Compound; Space group; Functional; Remark; Result; measured
InLa2As; Cmcm; DFT (r2SCAN); -; atomic volume 31.8 Å³ per atom; -
ν-dysprosium orthoborate; -; DFT (PBE); -; E_form -3.09 eV/atom; -
Ir3Mg2Y; P-3m1; DFT (r2SCAN); -; E_form -0.47 eV/atom; -
PbK4O3; P-1; DFT (PBEsol); -; atomic volume 22.6 Å³ per atom; PbK4O3 (Pbca): volume = 21.81 Å³/atom (diffraction)
ReVBr2Cl4; Cm; r²SCAN+U; -; E_form -0.99 eV/atom; -
Be3CsSeI5; C2221; r²SCAN+rVV10; -; net magnetic moment μ 0.00 μ_B/atom; -
Bi3Mn4Sb; P-6m2; DFT (r2SCAN); -; "self-consistent anisotropy field Ba at the r2SCAN level 6.2 T; dimensionless magnetic hardness calculated self-consistently with r²SCAN 1.80; upper bound on the magnetic energy product calculated self-consistently with r²SCAN 184 kJ/m³; μ_0M (r2SCAN) 0.96 T"; -
Ruddlesden-Popper distrontium titanate; -; hybrid DFT (HSE06); -; theoretical direct gap Eg^dir 3.71 eV; -
Ir3Ru3Th2B4; Imm2; BEEF-vdW; -; net magnetic moment μ 0.00 μ_B/atom; -
PbAgOBr; P4/nmm; r²SCAN+rVV10; -; atomic volume 22.1 Å³ per atom; -
MnSr2PoO6; Fm-3m; r²SCAN+U; -; volume magnetization μ0M 0.00 T; -
K2BaPo2; P-3m1; DFT (r2SCAN); -; atomic volume 46.8 Å³ per atom; -
OsCrSr2O6; R-3; hybrid DFT (HSE06); -; theoretical bandgap energy 2.22 eV; -
spinel Sc2MnSe4; -; DFT (r2SCAN); -; atomic volume 24.6 Å³ per atom; -
Sc2(SO4)3; R-3c; DFT (r2SCAN); -; E_form -2.25 eV/atom; Sc2(SO4)3 (R-3): formation enthalpy = -881 kcal/mol (298 K, solution calorimetry)
Ca2Ge2ICl5; P3m1; hybrid DFT (HSE06); -; theoretical bandgap energy 0.62 eV; -
NiAgLa3O6; R-3c; DFT (r2SCAN); -; E_form -2.72 eV/atom; -
Sn4AuRb3; Pmmn; DFT (r2SCAN); -; atomic volume 39.8 Å³ per atom; -
Ni2Ce3B2N3; I4/mmm; DFT (PBE); -; net magnetic moment μ 0.00 μ_B/atom; -
InCs2AsCl6; Fm-3m; hybrid DFT (HSE06); -; theoretical direct gap Eg^dir 0.55 eV; -
W2Ti3O11Cl2; P21; DFT (r2SCAN); -; theoretical bandgap energy 1.31 eV; -
Eu2ON; P4/mmm; hybrid DFT (HSE06); -; ρ 8.59 g/cm³; -
BiSe2 (bismuth diselenide); C2/m; r²SCAN+rVV10; the crystal is unstable; energy released on O2 uptake 3.48 eV per molecule; -
Al8NiFe4; I4mm; DFT (r2SCAN); -; "maximum local moment m_max 1.11 μ_B; volume magnetization μ0M 0.00 T; absolute spin polarisation at the Fermi level 0.0 %; energy of the lowest non-ferromagnetic order relative to the ferromagnetic state -17 meV per magnetic atom"; -